DFT results

| crystal | symmetry | system | theory | volume [Å³ per atom] | experiment |
|---|---|---|---|---|---|
| HfRuIr₆ | #123 | - | MACE-MPA-0 (machine-learned potential) | 15 | - |
| hafnium indium carbide (Hf₂InC) | #166 | - | r²SCAN+rVV10 | 17 | - |
| RbBrF2 | R-3m | - | PET-MAD-S 1.6 (machine-learned potential) | 27 | - |
| Ta₂PtPd | #65 | +0.5% biaxial strain in the (001) plane | optB88-vdW | 16 | - |
| orthorhombic platinum silicide | #62 | +1.5% biaxial strain in the (100) plane | DFT-LDA | 15 | unstrained PtSi (Pnma): volume 14.95 Å³/atom (diffraction) |
| Ba₂SrO₃ | #71 | - | r²SCAN | 20 | - |
| Cs2RbTlCl4 | I4/mmm | -2% uniaxial strain along [001] | GGA-PBEsol | 37 | - |
| Hf₂Sn | #65 | +2% biaxial strain in the (100) plane | HSEsol | 21 | - |
| LuCo₃B₂ | #191 | - | revTPSS | 10 | volume 10.77 Å³/atom (diffraction) |
| LaMgAuAg | #160 | - | r²SCAN | 24 | - |
| TaTiRu₃ | #63 | - | r²SCAN | 15 | - |
| VMnAl₂ | #216 | -3% uniaxial strain along [110] | optB86b-vdW | 13 | - |
| BaSrTa₂N₂O₄ | #107 | - | GGA-PBEsol | 14 | - |
| Gd₆As₂PSb₃ | #12 | - | HSE12 | 28 | - |
| zinc diphosphide (ZnP₂) | #98 | - | PET-MAD-S 1.6 (machine-learned potential) | 19 | ZnP2 (P41212): volume 19.99 Å³/atom (diffraction) |
| La2PtNiZn4 | Amm2 | - | GGA-PBEsol | 19 | - |
| Ru₂InSn | #123 | - | r²SCAN | 16 | - |
| In3Al2Sb2As3 | R3m | -1% uniaxial strain along [1-100] | r²SCAN0+SOC | 28 | - |
| Rh2AgIn | P4/mmm | - | optB88-vdW | 16 | - |
| InAl2P2Sb | Cm | - | PET-OMat-S (machine-learned potential) | 25 | - |
| Ga₆NP₄As | #156 | - | GFN1-xTB (tight binding) | 21 | - |
| ε-FeSi | P213 | - | PET-OMAD-S (machine-learned potential) | 11 | - |
| BeZn₂SeTe₂ | #156 | - | PET-OMat-S (machine-learned potential) | 25 | - |
| PbGe₅ | #186 | - | r²SCAN | 26 | - |